Task: estimate the r²SCAN+rVV10 result for CrMoO6 [P-1].
Answer: bulk modulus 47 GPa

Q: What does r²SCAN+rVV10 give for K$_2$Sc$_6$Te$_9$ (potassium scandium telluride) [P6$_3$/mcm]?
A: The bulk modulus is 34 GPa.

Q: What does r2SCAN give for Cu$_3$Ir$_3$S$_8$ (copper iridium sulfide) [R$\bar{3}$m]?
A: The shear modulus is 39 GPa and the Young's modulus E is 104 GPa.

Task: estimate the r2SCAN result for Al2 B2 Ba1 O7 [Cmcm].
Answer: calculated E$_{gap}$ 4.5 eV
When Al2 B2 Ba1 O7 (R32) is measured, the optical gap is 6.19 eV.

Q: What does r2SCAN give for Eu$_3$GaO (europium gallium oxide) [I4/mcm]?
A: The energy by which FM order is favored over the best competing order is -17 meV per magnetic atom.

Task: estimate the r²SCAN+rVV10 result for the (10-14) surface of LaCu3S3 [R-3c].
Answer: specific surface energy 0.6 J/m²

Task: estimate the r2SCAN result for YCuZn intermetallic [Pnma].
Answer: density 6.50 g/cm3, ΔE vs. competing phases 1 meV/atom, atomization energy per atom 3.51 eV/atom and Fermi-level density of states 0.63 per eV per atom

Task: estimate the DD-r²SCANH with spin-orbit coupling result for Al1 As1 Ca2 O6 [P2$_1$/c].
Answer: calculated E$_{gap}$ 6.1 eV

Task: estimate the r2SCAN result for Rb$_2$Zr$_2$Nb$_5$O$_{10}$ (rubidium zirconium niobium oxide) [I4/mmm].
Answer: density 5.70 g/cm3, atomization energy per atom 6.41 eV/atom and Fermi-level density of states 0.149 per eV per atom

Q: What does r2SCAN give for a (001) slab of Th$_4$MnFe$_3$Si$_4$ (thorium manganese iron silicide) [P$\bar{4}$2m]?
A: The workfunction is 2.3 eV.

Q: What does r²SCAN+rVV10 give for HgS$_8$ (mercury sulfide) [C2]?
A: The ΔH$_f$ is 0.1 eV/atom.

Task: estimate the r2SCAN result for Na1 S4 Si1 Sr4 [C2].
Answer: V/N 27 Å3/atom

Task: estimate the r²SCAN+rVV10 result for Cs2SiAsP [C2/m].
Answer: ΔH$_f$ -0.6 eV/atom

Task: estimate the r2SCAN result for Se1 Si5 Zr4 [Cmcm].
Answer: ΔH$_f$ -0.9 eV/atom

Task: estimate the r2SCAN result for the (0001) surface of LuGe7Te2 [P-3m1].
Answer: specific surface energy 0.0 J/m²

Task: estimate the r²SCAN+rVV10 result for Ba2 Cu1 O3 Sc1 Te1 [P4/nmm].
Answer: V/N 19 Å3/atom

Task: estimate the r2SCAN result for a (011) slab of Sr$_2$Zn$_2$SnSi (strontium zinc tin silicide) [Pmmn] (remark: on (011), N next to Sr and Zn, H to Sn).
Answer: r2SCAN energy of NH$_3$ fragments coadsorbed on neighboring sites -1.33 eV

Q: What does HSEsol give for Zn30OTe24S5 [C2]?
A: The density is 5.62 g/cm3 and the ΔE vs. competing phases is 50 meV/atom.

Q: What does the study of adsorption in HSE06 (starting from r²SCAN+rVV10's structures) give for a (001) slab of Ag$_4$CuAl$_2$F$_{12}$ (silver copper aluminum fluoride) [P$\bar{1}$] (slab: large)?
A: The energy of adsorption of CO from the Heyd–Scuseria–Ernzerhof (HSE06) functional is -0.57 eV.

Q: What does r2SCAN give for BaAu$_2$SnS$_4$ (barium gold tin sulfide) [C222$_1$]?
A: The bulk modulus is 33 GPa.

Task: estimate the r2SCAN result for Cu$_2$NiGe (copper nickel germanide) [P4/mmm].
Answer: shear modulus 56.9 GPa and Young's modulus E 153 GPa

Task: estimate the the study of adsorption in HSE06+D4 (starting from r²SCAN's structures) result for a (100) slab of MnGa$_2$AlO$_6$ (manganese gallium aluminum oxide) [P$\bar{1}$] (slab: large).
Answer: OH adsorption energy (HSE06+D4) 1.23 eV

Task: estimate the r²SCAN+rVV10 result for NaAlSe$_2$ (sodium aluminum selenide) [I4/mcm] (anion: Se).
Answer: energy change on hydrolysis to give H$_2$Se -1.01 eV per H₂O

Task: estimate the HSE06+D3 result for Cd5 F12 H2 [C2/m].
Answer: calculated smallest valence-to-conduction band separation at the same k-point 5.82 eV, calculated energy gap including spin-orbit interaction 5.45 eV, density 5.46 g/cm3 and ΔE vs. competing phases 37 meV/atom

Task: estimate the r²SCAN+rVV10 result for BiAlSe$_3$ (bismuth aluminum selenide) [Ama2].
Answer: ΔH$_f$ -0.7 eV/atom

Q: What does r²SCAN+rVV10 give for MgIn4Te4 [R-3m]?
A: The ΔH$_f$ is -0.5 eV/atom.

Task: estimate the r2SCAN result for La2O2(SO4) [C2/c].
Answer: ΔH$_f$ -3.0 eV/atom

Q: What does PBEsol give for TlPdO2 [Imma]?
A: The shear modulus is 27 GPa and the Young's modulus E is 74 GPa.

Q: What does r²SCAN+rVV10 give for KPt$_2$Te$_3$ (potassium platinum telluride) [R$\bar{3}$m]?
A: The density is 7.67 g/cm3, the ΔE vs. competing phases is -13 meV/atom and the atomization energy per atom is 4.09 eV/atom.

Task: estimate the HSE06 result for beta-indium monoselenide [P6$_3$/mmc].
Answer: calculated smallest valence-to-conduction band separation at the same k-point 1.07 eV and calculated energy gap including spin-orbit interaction 1.04 eV
When it is measured, the band gap is 1.34 eV (as the energy of the lowest free exciton, at 17 K, by optical absorption, on a single crystal).

Q: What does r²SCAN+rVV10 give for Po1 Ru2 Te3 [R$\bar{3}$]?
A: The calculated E$_{gap}$ is 0.2 eV.

Task: estimate the HSE06 result for boron arsenide [P6$_3$mc].
Answer: calculated E$_{gap}$ 1.9 eV
As measured, BAs (zincblende, F-43m) has a band gap of 1.83 eV (single crystal, UV-Vis transmission).